Simulation summary

PET-MAD-S 1.6 (machine-learned potential) run on InGa2P3 (I-4m2), at 8 GPa finished: V/N = 20.1 A^3/atom
LAK run on NiCo3 (Pm-3m) finished: V/N = 11.4 A^3/atom
HSE06 hybrid DFT run on YBaCuFeO5 (No. 99), under uniaxial strain of +2% in the [001] direction (remark: not the ground state) finished: V/N = 13.1 A^3/atom
rVV10 run on Ni3Se5O (No. 146) finished: V/N = 17.6 A^3/atom
HSE06 hybrid DFT run on MgInAlO4 (No. 74) finished: V/N = 11.1 A^3/atom
MS0 run on TaNbPt8 (P4/m) finished: V/N = 15.1 A^3/atom
HSE06 hybrid DFT run on In4Ga2P3As3 (P3m1), at 3 GPa finished: V/N = 24.2 A^3/atom
r2SCAN meta-GGA run on cadmium selenide (CdSe) (No. 225), pressure: 2 GPa finished: V/N = 22.4 A^3/atom; vs observed: CdSe (P63mc) at ambient pressure: volume = 28.05 Å³/atom (diffraction)
HSE06 hybrid DFT run on CaCu2Sn2 (C2/m) finished: V/N = 21.5 A^3/atom
DFT (PBEsol) run on Y3C2 (P-3m1) finished: V/N = 20.4 A^3/atom
HSE06 hybrid DFT run on Ti3Cu4 (No. 139), (001)-plane biaxial strain: -1% finished: V/N = 13.7 A^3/atom; vs observed: unstrained Ti3Cu4 (I4/mmm): volume = 13.86 Å³/atom (diffraction)
SevenNet-0 (machine-learned potential) run on SnGe8Pb3 (No. 25) (remark: doubtful: it relaxed to a cell whose proportions differ from the given one's by over 8%) finished: V/N = 29.4 A^3/atom